| Crystal | Symmetry | System | Method | Remark | Result | experimental value |
|---|---|---|---|---|---|---|
| ordered VS0.5Se0.5Te | P3m1 | - | DFT (LDA) | doubtful: it includes the strain energy of another functional's geometry | formation energy -0.59 eV atom⁻¹ | - |
| KMnH3 | Pm-3m | spins alternating (001) planes | DFT (PBE) | doubtful | near-Fermi-level density of states (DOS, window half-width ≈ 0.4 eV) 0.251 states/eV per atom | - |
| Mo4AlCP2 | P-3m1 | - | SevenNet-0 (machine-learned potential) | - | bulk modulus B$_0$ 203 GPa | - |
| Co$_8$MoNb$_2$Ta | P3m1, trigonal | - | r²SCAN+rVV10 | - | net spin moment 1.18 μ_B/atom | - |
| NbO$_4$Ti | Pca2$_1$, orthorhombic | biaxially strained by -3.6% in the (100) plane, cell otherwise fixed | DFT (PBE) | - | average nearest-neighbor distance 1.925 angstrom; shortest bond length from Ti to its first coordination sphere 1.898 angstrom; largest Ti–ligand distance in the first coordination shell 2.090 angstrom | - |
| Li$_2$O$_7$SrTa$_2$ | I4/mmm, tetragonal | - | DFT (PBE) | - | calculated bandgap 2.18 eV | band gap 3.9 eV (powder, diffuse reflectance) |
| In$_5$N$_2$P$_3$ | Imm2, orthorhombic | uniaxial strain ∥ [100]: -2.25% | vdW-DF-cx | - | volume 21.3 A^3/atom | - |
| Cl$_4$MgZn | - | two-dimensional crystal | DFT (PBE) | - | ionization potential 7.95 eV | - |